- tetragonal CsPb2Br5: B3LYP lattice parameter a 8.811 Å, lattice parameter c 16.473 Å [experiment: a = 8.48, c = 15.25 Å (body-centered tetragonal, 300 K)]